Task: estimate the DFT-PBEsol result for ordered In0.6Al0.4As0.2Sb0.8 (space group R3m, No. 160).
Answer: C44 21.25 GPa, Poisson's ratio (Voigt–Reuss–Hill average) 0.291, Vickers hardness (empirical model) 3.585 GPa, polycrystalline longitudinal sound velocity 3.959 km/s, aggregate shear-wave velocity VS 2.151 km/s and θD from the mean sound velocity 227.2 K

Task: estimate the DFT (r2SCAN) result for Rh2AgIn3 (space group P4/mmm, No. 123).
Answer: ρ0λ along c 11.70 10⁻¹⁶ Ω m²

Task: estimate the r2SCAN+rVV10 result for Cs2AuCl (space group Cmcm, No. 63).
Answer: directional harmonic mean hole mass ⟨1/mh*⟩⁻¹ 0.469 m₀

Task: estimate the DFT (r2SCAN) result for Al2BiSe (space group R-3m).
Answer: lowest optical-branch frequency at the BZ center (negative for an imaginary mode) 52.41 cm⁻¹

Q: What does hybrid DFT (HSE06) give for Co3Si (space group Pm-3m, No. 221) (+1.5% biaxial strain in the (111) plane, other dimensions held)?
A: The calculated Eg is 0.00 eV.
When unstrained Co3Si (phase not stated) is measured, the band gap is 0 eV (metallic, no gap).

Q: What does DFT-PBEsol give for Ba2MgH6 (space group Fm-3m, No. 225)?
A: The lowest optical-branch frequency at the BZ center (negative for an imaginary mode) is 99.48 cm⁻¹, the average electronic part of the relative permittivity is 4.980, the directionally averaged long-wavelength refractive index is 2.232 and the birefringence Δn (ne − no) is 0.000.

Q: What does DFT-PBEsol give for Na2SrCdCl6 (space group Fm-3m, No. 225)?
A: The volume per atom is 30.4 A^3/atom.

Task: estimate the hybrid DFT (HSE06) result for CsTiO6I (space group P312, No. 149) (-2% biaxial strain in the (0001) plane).
Answer: calculated direct gap Eg,dir 3.956 eV

Task: estimate the CAM-B3LYP result for ZnAlAsS (space group R3m, No. 160).
Answer: calculated direct gap Eg,dir 4.945 eV

Q: What does HSE06+D3 give for MgTe (space group R-3m) (+1% uniaxial strain along [11-20])?
A: The calculated direct gap Eg,dir is 2.980 eV, the energy difference ΔE with respect to the unstrained lattice is 0.352 meV per atom and the axial stress under uniaxial loading (tensile positive) is 0.346 GPa.
When unstrained MgTe (F-43m) is measured, the band gap is 3.5 eV (quoted in the Experimental column of Table 1).

Task: estimate the BEEF-vdW result for TiNbCu3Al (space group Amm2) (on the lattice of TiNbRu3Al).
Answer: near-Fermi-level density of states (DOS, window half-width ≈ 0.2 eV) 0.942 states/eV per atom

Q: What does PET-MAD-S 1.6+D3(BJ) (machine-learned potential) give for BaMgNF (space group P4/nmm, No. 129) (remark: without LO-TO splitting)?
A: The highest optical phonon frequency at Γ is 511 cm⁻¹.

Q: What does BEEF-vdW give for GaAlWO6 (space group P-31c, No. 163)?
A: The θD from the mean sound velocity is 546.3 K.

Task: estimate the DFT (LDA) result for HgIn2SnI4 (space group C2/m, No. 12).
Answer: calculated Eg 1.09 eV

Task: estimate the PBEsol+SOC result for NbCo3S4 (space group P-43m, No. 215) (remark: not the ground state).
Answer: near-Fermi-level density of states (DOS, window half-width ≈ 0.2 eV) 0.758 states/eV per atom, largest single-site spin moment (m_max) 1.811 Bohr magnetons and largest absolute orbital contribution to an atom's magnetic moment 0.138 Bohr magnetons

Task: estimate the DFT-PBEsol result for Ti4Ni4In2BiSb (space group I-4, No. 82) (-0.5% biaxial strain in the (001) plane).
Answer: volume per atom 17.0 A^3/atom

Q: What does rVV10 give for Ge2Bi2STe4 (space group R3m)?
A: The C13 is 20.15 GPa, the C33 is 43.57 GPa, the C44 is 6.76 GPa and the Poisson's ratio (Voigt–Reuss–Hill average) is 0.363.

Task: estimate the DFT (r2SCAN) result for Ba2H2AtCl (space group P4mm, No. 99).
Answer: Γ-point frequency of the computational cell's topmost phonon branch 985.9 cm⁻¹

Task: estimate the r2SCAN+rVV10 result for TaNi2P2 (space group P-3m1, No. 164).
Answer: ρ0λ along c 8.498 10⁻¹⁶ Ω m²

Q: What does DFT (r2SCAN) give for CaPdSn (space group P4/nmm)?
A: The lowest optical-branch frequency at the BZ center (negative for an imaginary mode) is 42.86 cm⁻¹.

Q: What does DFT-PBEsol give for ordered Sn0.25Si0.625Ge0.125 (space group Pm, No. 6)?
A: The shear modulus (VRH average) is 44.70 GPa, the E_Hill is 111.3 GPa, the Γ-point frequency of the computational cell's topmost phonon branch is 466.3 cm⁻¹, the formation energy referenced to the Pmn21 phases of SnGe3 and SnSi3 is 5.719 meV per atom, the Poisson's ratio (Voigt–Reuss–Hill average) is 0.245 and the Vickers hardness (empirical model) is 6.749 GPa.

Q: What does rVV10 give for HfS2 (space group Pa-3)?
A: The energy relative to the 1T phase is 227.4 meV per atom.

Q: What does DFT (LDA) give for Mg2PtRhCu4 (space group I4/mmm, No. 139)?
A: The volume per atom is 12.8 A^3/atom.

Task: estimate the HSE06+D3 result for ordered SbSeBr0.5Cl0.5 (space group Pm, No. 6).
Answer: calculated Eg 1.48 eV